Within WC, NaH2N (P21/m) is found to have an atomic volume of 9.3 Å^3/atom. In experiments on NaH2N (Fddd), the volume is 11.79 Å³/atom (diffraction).
Within PET-MAD-S 1.6 (machine-learned potential), MgYZnGa (F-43m) is found to have a VRH shear modulus G of 27.05 GPa, a Young's modulus (Voigt–Reuss–Hill average) of 70.74 GPa, an elastic modulus C11 of 96.84 GPa, an elastic modulus C12 of 43.39 GPa, an elastic modulus C44 of 27.28 GPa and a Poisson's ratio ν_H in the Hill approximation of 0.307.
Within GW (G₀W₀@LDA), CdI2-type HfS2 (-3% uniaxial strain along [11-20]) is found to have a computed lowest direct bandgap of 2.741 eV.
MgCd2S2Se (I-4m2) (+0.8% biaxial strain in the (001) plane) was studied in PBEsol, where its atomic volume equals 25.2 Å^3/atom.